{"compound": "hexagonal WC", "method": "PBEsol", "volume [Å³ per atom]": 10.3, "experiment": "volume 10.38 Å³/atom (300 K, diffraction)"}
{"compound": "SnV₂Ti", "space_group": "#131", "method": "WC", "remark": "doubtful: it includes the strain energy of another functional's geometry", "formation energy [eV per atom]": -0.16}
{"compound": "VIr3", "space_group": "P63/mmc", "method": "PBEsol", "density of states within about 0.4 eV of the Fermi level [states/eV per atom]": 0.487, "shear modulus (Hill average) [GPa]": 211.2, "Young's modulus (Hill average) [GPa]": 528.9, "elastic constant C11 [GPa]": 664.8, "elastic constant C12 [GPa]": 204.5, "elastic constant C13 [GPa]": 189.3}
{"compound": "In₈PCAs₆", "space_group": "#1", "system": "close pair", "method": "r2SCAN", "remark": "doubtful: the reference from which the result counts may be unsound", "interaction energy of the pair (negative for attraction) [eV]": 0.010}
{"compound": "Cu₂SiSSe₂", "space_group": "#36", "system": "(100) facet, 5.7 Å film", "method": "HSE06", "electron affinity [eV]": 3.40}
{"compound": "MnSbS₂Cl", "space_group": "#62", "system": "Se substituting for S (5-fold site), 1 in 16", "method": "HSE06", "remark": "not the ground state", "calculated widest gap near the Fermi level [eV]": 2.106, "calculated gap between filled and empty levels [eV]": 2.106, "net spin moment of the cell [μB]": 40, "largest spin moment on one atom [μB]": 4.570}
{"compound": "FeCo₂Si", "space_group": "#225", "system": "Pb substituting for Fe, 1 in 8", "method": "PBEsol+DMFT", "largest lasting moment of a d shell in the paramagnet [μB]": 2.518, "largest instantaneous moment of a d shell [μB]": 2.722}
{"compound": "KPtO6I", "space_group": "P312", "system": "(11-20) surface, 5.2 Å film", "method": "HSE06", "surface energy [J/m²]": 0.99}
{"compound": "Zn₂Mg₂CdO₅", "space_group": "#5", "method": "HSE06", "remark": "doubtful: it includes the strain energy of another functional's geometry", "energy of mixing from CdZn4O5 and CdMg4O5 in the I-4 structure [meV/atom]": -5.866}
{"compound": "La2Cu4GeSb3", "space_group": "P-4m2", "method": "r2SCAN", "lattice constant a [Å]": 4.482, "lattice constant c [Å]": 10.43, "density [g/cm³]": 7.691, "mean distance to the nearest neighbour [Å]": 2.741, "mean distance from Sb to its 4 nearest neighbours [Å]": 2.604}
{"compound": "CdPbP2", "space_group": "I-42d", "method": "PBEsol", "elastic constant C44 [GPa]": 35.08, "highest zone-centre vibration of the computed cell [cm⁻¹]": 308.8, "Poisson's ratio (Hill average)": 0.308, "longitudinal speed of sound in a polycrystal [km/s]": 3.916, "transverse speed of sound in a polycrystal [km/s]": 2.063, "elastic Debye temperature [K]": 230.7}
{"compound": "Zn₂SiF₈", "space_group": "#12", "system": "(100) facet, 8.7 Å film", "method": "mBEEF", "ionization energy [eV]": 8.94}
{"compound": "Ag₃Y₂LaMg₃", "space_group": "#38", "method": "WC", "calculated band gap [eV]": 0.00}
{"compound": "Sc₅Ge₃", "space_group": "#193", "system": "Nb substituting for Sc (8-fold site), 10% Nb", "method": "WC", "density of states within about 0.4 eV of the Fermi level [states/eV per atom]": 0.732}
{"compound": "SnAuCo₂", "space_group": "#47", "system": "In substituting for Au, under +1% of biaxial strain in the (100) plane ({110} on the underlying tetragonal axes), 25% In", "method": "r2SCAN", "density of states within about 0.4 eV of the Fermi level [states/eV per atom]": 0.777, "spin polarisation near the Fermi level [%]": -47.13, "net spin moment of the cell [μB]": 8.906, "largest spin moment on one atom [μB]": 1.267}
{"compound": "alpha-SnO", "space_group": "#129", "system": "Ti substituting for Sn, 1 in 16", "method": "r2SCAN", "density of states within about 0.4 eV of the Fermi level [states/eV per atom]": 0.137, "spin polarisation near the Fermi level [%]": 8.77, "net spin moment of the cell [μB]": 0.933, "largest spin moment on one atom [μB]": 0.461}
{"compound": "Mg5Ga2", "space_group": "C2/c", "method": "PBEsol", "density of states within about 0.4 eV of the Fermi level [states/eV per atom]": 0.340}
{"compound": "Bi2In2Te5S", "space_group": "Pm", "method": "r²SCAN+D3(BJ)", "formation energy [eV per atom]": -0.36}
{"compound": "Sn₂FeCrCu₄S₈", "space_group": "#119", "method": "r2SCAN", "calculated band gap [eV]": 0.00}
{"compound": "Ni₂ZrSi₂", "space_group": "#139", "system": "Cu substituting for Ni, 1 in 10", "method": "MACE-MPA-0 (machine-learned potential)", "substitution energy [eV]": 0.82}
{"compound": "AgIF₆", "space_group": "#225", "system": "Pt substituting for Ag, 1 in 4", "method": "r2SCAN", "remark": "doubtful", "net spin moment of the cell [μB]": 0.390, "largest spin moment on one atom [μB]": 0.035}
{"compound": "TaW3S2Se6", "space_group": "Pmm2", "system": "neutral W vacancy (site 2 of 3), 24-atom cell", "method": "LDA", "density of states within about 0.4 eV of the Fermi level [states/eV per atom]": 0.274}
{"compound": "Pd4Pt4Si", "space_group": "Cm", "method": "r2SCAN", "density [g/cm³]": 15.42, "mean distance to the nearest neighbour [Å]": 2.672, "lattice constant a [Å]": 11.60, "lattice constant b [Å]": 3.937, "lattice constant c [Å]": 8.210, "β of the conventional cell [°]": 134.9}
{"compound": "ordered In₀.₅Al₀.₅Sb", "space_group": "#156", "method": "r2SCAN", "shear modulus (Hill average) [GPa]": 26.72, "Young's modulus (Hill average) [GPa]": 67.87, "elastic constant C11 [GPa]": 87.79, "elastic constant C12 [GPa]": 33.72, "elastic constant C13 [GPa]": 23.82, "elastic constant C33 [GPa]": 104.8}